[r2SCAN-L] Cs2SiH2F4 [C2/m], (010) surface, 11.8 Å film: ionization potential = 5.54 eV
[DFT (PBEsol)] (0 1 0)-oriented CsZnInP2 surface [C2/m], thickness t = 8.3 Å: ionization potential = 3.76 eV
[HSE06 hybrid DFT] CoTeBr [C2/m], nanosheet, 3-layer-thick film: ionization potential = 5.68 eV
[DFT (PBEsol)] (11-20)-oriented La2LuScO6 surface [P3m1], thickness t = 5.6 Å: ionization potential = 4.00 eV
[DFT-LDA] (11-20)-oriented In2Al2NP3 surface [P3m1], thickness t = 9.6 Å: ionization potential = 5.45 eV
[r2SCAN meta-GGA] (0 1 0)-oriented PbS surface [P2_1/m], thickness t = 4.0 Å (remark: doubtful): ionization potential = 4.89 eV [expt.: PbS (Fm-3m): ionisation energy 5 eV (photoemission threshold)]
[r2SCAN meta-GGA] Y2S3 [Pnma], (010) surface, 3.8 Å film: ionization potential = 6.74 eV
[r2SCAN+D3(BJ)] (1 0 0)-oriented CsK2AsO4 surface [I-42m], thickness t = 15.9 Å: ionization potential = 5.46 eV
[DFT (PBEsol)] Cs2PbBrI3 [Immm], (010) surface, 9.3 Å film: ionization potential = 5.34 eV
[WC] (0 1 0)-oriented ordered Cd0.8Hg0.2Te surface [Cm], thickness t = 4.6 Å: ionization potential = 5.36 eV
[HSEsol] (0 1 0)-oriented Rb2ZrCl4Br2 surface [C2/m], thickness t = 7.2 Å: ionization potential = 7.84 eV
[r2SCAN meta-GGA] (1 0 0)-oriented ordered Mg0.5Zn0.5O surface [P-4m2], thickness t = 14.6 Å: ionization potential = 5.75 eV
[SCAN] (1 1 0)-oriented B2NP surface [Pmc2_1], thickness t = 12.5 Å: ionization potential = 5.31 eV
[r2SCAN meta-GGA] (1 0 0)-oriented ordered Si1.5Ge0.5C surface [Pmn2_1], thickness t = 9.3 Å: ionization potential = 5.08 eV
[HSE06 hybrid DFT] Pb4GeSe5 [I4], (110) surface, 13.4 Å film: ionization potential = 4.73 eV
[r2SCAN meta-GGA] (0 1 0)-oriented ThTlTe2Br surface [P2_1/m], thickness t = 4.4 Å: ionization potential = 5.42 eV
[HSE12s] (10-10)-oriented ScAg2InO4 surface [P-3m1], thickness t = 5.6 Å: ionization potential = 6.20 eV
[HSE06 hybrid DFT] Zn3SeTe2 [P63mc], (10-10) surface, 3.6 Å film: ionization potential = 5.89 eV
[DFT (PBEsol)] Ge2Si5C [Cm], (010) surface, 7.3 Å film: ionization potential = 4.74 eV
[DFT-LDA] BiSbSeTe2 [Cm], nanosheet, 2-layer-thick film (remark: doubtful): ionization potential = 5.75 eV
[vdW-DF2] BiRhBr6, neutral Bi vacancy in a sheet, 32-atom cell: ionization potential = 6.81 eV
[mBEEF] (1 0 0)-oriented In2GaAsSb2 surface [I-4m2], thickness t = 11.0 Å: ionization potential = 4.86 eV
[r2SCAN+D3(BJ)-ATM] ZrS2 [R-3m], nanosheet, 1-layer-thick film: ionization potential = 6.80 eV [expt.: ZrS2 (P-3m1): ionisation energy 6.9 eV (single crystal, (001) face, photoemission threshold)]
[r2SCAN meta-GGA] InGa2P2Sb [Imm2], (010) surface, 10.3 Å film: ionization potential = 4.52 eV